C8H6BrN3O2 (P-1): calculated and measured properties

Volume. Experiment gives 11.27 Å³/atom (298 K, diffraction). Calculations give 10.52 Å³/atom with r2SCAN+rVV10, 10.69 Å³/atom with r2SCAN+D3(BJ), 10.64 Å³/atom with rVV10 and 10.8 Å³/atom with PET-MAD-S 1.6+D3(BJ) (machine-learned potential).